Computed values

sinoite (N2OSi2), (010) plane strained biaxially by +3.6%, remaining dimensions unchanged; GW (G0W0 from PBE); calculated minimum direct band gap: 6.348 eV
La3AgGeS7 (P63), -1% biaxial strain in the (0001) plane; r²SCAN; cell parameter a: 10.38 angstrom; c-axis length: 5.930 angstrom; volumetric mass density: 4.928 g cm⁻³; mean nearest-neighbour (NN) spacing: 2.464 angstrom; minimum first-shell coordination distance d_min of Ag: 2.442 angstrom; maximum first-shell bond length around silver: 2.442 angstrom; vs observed: unstrained La3AgGeS7 (hexagonal, P63): a = 10.423 Å, density = 4.966 g/cm³ (X-ray density)
Mo3S4Se4W (Cm); GFN1-xTB (tight binding); calculated energy band gap: 1.39 eV
Fe3NiB4 (Imm2), -1% uniaxial strain along [001]; GGA-PBEsol; maximum first-shell bond length around nickel: 2.142 angstrom; average lateral strain: 0.301 %
AlAs4Ga3 (P3m1); GGA-PBEsol; lowest Γ-point phonon frequency excluding acoustic modes (imaginary reported as negative): 49.80 cm⁻¹
fcc La (Fm-3m); CHGNet 0.3.0 (machine-learned potential); volume per atom: 37.7 Å³ per atom; vs observed: volume = 37.30 Å³/atom (diffraction)
CdHgS2 (P-4m2), on the lattice of CdHgSe2; DFT-LDA; calculated energy band gap: 0.00 eV
AsBiCaMn (I4/mmm), (001) plane strained biaxially by +4.5%, remaining dimensions unchanged; HSE03; net magnetization: 0.00 μ_B/atom